Computed values

Crystal  Space group  Case  Functional  Remark  Result  measured
Zr2BiNaO6  R3, no. 146  (10-10) biaxial strain, ε = +2%  PBEsol  -  computed smallest direct gap 3.426 eV  -
AlGa3P3As  Cm, no. 8  (001) biaxial strain, ε = +1%  PBE  -  volume 22 Å³/atom  -
ordered W0.75Mo0.25S2  Pmm2, no. 25  -  rev-vdW-DF2  doubtful  mean electron effective mass 0.62 m_e  -
MgPb2S2Se  P3m1, no. 156  -  PBE+U  -  hole mass (harmonic mean over directions) 0.223 m_e  -
InBNP  P3m1, no. 156  -  PBEsol  -  volume 14 Å³/atom  -
BiInPt6  P4/mmm, no. 123  ε_[001] = -0.75%, uniaxial  PBE  -  computed band gap 0.0 eV  -
Ni7FeMn6  P4/mmm, no. 123  -  WC  -  net magnetic moment 2.1 μB/atom  -
Co2Fe2N  P4/mmm, no. 123  -  PBE  -  density of states within about 0.2 eV of the Fermi level 0.873 states/eV per atom; spin polarisation near the Fermi level -57.28 %; largest spin moment on one atom 2.226 μB  -
WMoN2  P63/mmc  +1.5% biaxial strain in the (0001) plane  PBE  -  lowest optical phonon at the zone centre (negative if imaginary) 72.78 cm⁻¹  -
NbTaZr2N4  Pmm2, no. 25  -  r²SCAN+rVV10  -  computed band gap 0.0 eV  -
β-Si3N4  P63/m  +4.5% uniaxial strain along [11-20], other dimensions held  MACE-MPA-0+D3(BJ) (machine-learned potential)  -  energy relative to the unstrained cell 26.92 meV/atom; uniaxial stress, positive in tension 18.01 GPa  -
MnPS3  C2/m, no. 12  -  LDA+U  -  computed band gap 1.9 eV  band gap 3.0 eV
Ti2TaMoAl12  P4/mmm  +1.5% shear strain between [110] and [001]  PET-MAD-S 1.6 (machine-learned potential)  -  energy relative to the unstrained cell 1.094 meV/atom; shear stress 1.529 GPa  -
TaNb2WP4  R3m  -  PET-OMAD-S (machine-learned potential)  -  volume 16 Å³/atom  -
InKPI  R3m, no. 160  -  PET-OMat-S (machine-learned potential)  -  elastic constant C11 10.86 GPa; elastic constant C12 68.03 GPa; elastic constant C13 10.24 GPa; elastic constant C33 44.77 GPa; elastic constant C44 -38.30 GPa  -
MoV2TaO6  R3, no. 146  -  MS2  doubtful  net magnetic moment 0.3 μB/atom  -
SbVSe4  P-6m2, no. 187  (11-20) biaxial strain, ε = +2%  PBE+D3(BJ)  -  net magnetic moment 0.2 μB/atom  -
Ti2SnPb3O9  P4mm, no. 99  -  PBE+U  -  mean electron effective mass 0.50 m_e  -
Ni3CoSi4  Pm, no. 6  -  PBE  -  formation energy -0.5 eV/atom  -
AlN  -  under uniaxial strain of +2% in the [11-20] direction, other dimensions fixed  MEAM (force field)  -  lowest optical phonon at the zone centre (negative if imaginary) 198.1 cm⁻¹  -
WO3  Pm-3m, no. 221  -  PBE  -  volume 14 Å³/atom  WO3 (P21/c): volume 13.24 Å³/atom (diffraction)
NbZrHfN3  Imm2, no. 44  ε_[100] = +2%, uniaxial  PBEsol  -  longest distance from Hf to its first shell of neighbours 2.227 Å; mean transverse strain -0.553 %  -
L12 FePd3  Pm-3m  -  PBEsol  -  mean Fermi velocity 2.875 10⁵ m/s; spin polarisation near the Fermi level -48.01 %; largest spin moment on one atom 3.249 μB  ordered moment 2.73 μB (AuCu3 type, for Fe, literature value, atomic order possibly incomplete)
sphalerite (ZnS)  -  -  PBE+D3  -  volume 20 Å³/atom  volume 19.09 Å³/atom (diffraction)